Simulation summary

- CoNi2Ga (space group P4/mmm): SevenNet-l3i5 (machine-learned potential) C44 102.2 GPa, ν (Hill average) 0.334, isotropic aggregate V_P 5.528 km s⁻¹, aggregate shear-wave velocity V_S 2.760 km s⁻¹, θ_D from the mean sound velocity 408.8 K
- rubidium chromium telluride (Rb3CrTe4) (space group I-43m): HSE12s highest spin magnetic moment among all atomic sites 3.271 μB
- zinc mercury selenide (Zn3HgSe4) (space group Pmm2): HSEsol computed smallest direct gap 1.435 eV
- AgCdPS4 (space group I-4), same cell size and shape as NaCdPS4: TPSS effective mass of electrons 0.25 mₑ
- rubidium silver cadmium sulfide (RbAgCdS2) (space group P2/c): PBEsol effective mass of electrons 0.36 mₑ
- B2 ReAl, same cell size and shape as MnAl: CHGNet 0.3.0 (machine-learned potential) compression modulus 438 GPa
- LiSbO2 (space group P21/m): HSE06+D3 crystal density 4.658 g/cm3, nearest-neighbor distance averaged over all atoms 1.921 angstrom, lattice parameter a 5.182 angstrom, b-axis lattice constant 4.035 angstrom, c 5.936 angstrom, interaxial angle β in the conventional cell 112.6 deg
- sodium iron phosphide (NaFeP) (space group P4/nmm), pressure: 4.5 GPa: MACE-MPA-0 (machine-learned potential) cell volume per atom 15 Å^3/atom
- 3R-GaSe, pressure: 4.5 GPa: HSE06+D3 computed smallest direct gap 1.899 eV [experimental value: GaSe (R3m) at ambient pressure: band gap = 2.1 eV (Photoluminescence)]
- Cr-Rh compound CrRh (space group Pm-3m): WC net magnetization 1.5 μ_B/atom
- Pb2GeMgTe4 (space group Cmmm), pressure: 4 GPa: r2SCAN d_max from Pb to its first coordination shell 3.073 angstrom, relative volume change -7.339 %
- CsAlAsH (space group P3m1), +2.4% biaxial strain in the (0001) plane: GW (G₀W₀@PBE) computed smallest direct gap 2.354 eV
- Fe3Sn (space group P63/mmc): LDA DOS within ~0.2 eV of E_F 0.829 states/eV per atom, spin polarization near the Fermi level -31.50 %, highest spin magnetic moment among all atomic sites 2.082 μB [experimental value: ordered moment = 2.27 μB (single crystal, for Fe, 2 K, SQUID saturation magnetisation per Fe)]
- Zr2NbSn2Se10 (space group P3m1): r2SCAN+rVV10 formation energy per atom -1.0 eV/atom
- COSe (space group R3m), under biaxial strain of +3% in the (10-10) plane: rVV10 (remark: without LO-TO splitting) highest phonon wavenumber at q = 0 (without LO–TO splitting) 1914 cm^-1
- GaAl4N5 (space group I-4), +3% uniaxial strain along [110], other dimensions held: PBEsol elastic strain energy 10.08 meV per atom, applied uniaxial stress (σ > 0 for tension) 10.07 GPa